Within GGA-PBEsol, benitoite (BaTiSi3O9) is found to have a K_0 of 116 GPa. When it is measured, the bulk modulus is 117.9 GPa (benitoite, low-pressure hexagonal, single crystal, single-crystal X-ray diffraction compression).

Within revTPSS, cubic barium difluoride is found to have a K_0 of 56 GPa. As measured, it has a bulk modulus of 58.1 GPa (298 K, ultrasonic pulse superposition).

cubic potassium metatantalate was studied in r²SCAN, where its K_0 equals 211 GPa. In experiments on it, the bulk modulus is 235 GPa (cubic perovskite, adiabatic).

niobium iron antimonide (NbFeSb) (space group F-43m) was studied in HSE, where its K_0 equals 192 GPa.

Within RPBE, dhcp La (space group P63/mmc) is found to have a K_0 of 23 GPa. In experiments on La (P63/mmc), the bulk modulus is 24.3 GPa (300 K).

Be4Si2O7(OH)2 (space group Cmc21) was studied in optB86b-vdW, where its K_0 equals 72 GPa. Experiment gives Be4Si2O7(OH)2 (Cmc21) a bulk modulus of 70 GPa (bertrandite, single crystal, isothermal, static compression).

hcp elemental gadolinium (space group P63/mmc) was studied in optB88-vdW, where its K_0 equals 37 GPa. Experimentally, it has a bulk modulus of 38.3 GPa (measurement temperature between 1 and 300 K).

Within B3LYP, ErPdBi (space group F-43m) is found to have a K_0 of 79 GPa.

smithsonite (zinc(II) carbonate) (space group R-3c) was studied in revPBE, Reuss's bound, as under hydrostatic pressure, where its K_0 equals 98 GPa. In experiments on ZnCO3 (R-3c), the bulk modulus is 124 GPa.

Within vdW-DF-cx, praseodymium orthoaluminate (PrAlO3) (space group R-3c) is found to have a K_0 of 199 GPa.

Within revTPSS, chalcopyrite zinc germanium diphosphide (space group I-42d) is found to have a K_0 of 80 GPa. In the lab, it shows a bulk modulus of 79 GPa (energy-dispersive x-ray diffraction in a diamond anvil cell).

cubic strontium difluoride (space group Fm-3m) was studied in OFR2, where its K_0 equals 76 GPa. Experimentally, it has a bulk modulus of 69.9 GPa.

CsCl-type thallium monobromide was studied in HSE, where its K_0 equals 20 GPa. Experimentally, TlBr (Pm-3m) has a bulk modulus of 22.46 GPa.

coulsonite (FeV2O4) was studied in BLYP, where its K_0 equals 170 GPa.

zinc-blende aluminum monophosphide (space group F-43m) was studied in r2SCAN0, where its K_0 equals 95 GPa. As measured, AlP (F-43m) has a bulk modulus of 95 GPa.

gamma-Ge3N4 (space group Fd-3m) was studied in HSE06+D3, where its K_0 equals 273 GPa. When it is measured, the bulk modulus is 295 GPa (powder, high-pressure equation of state).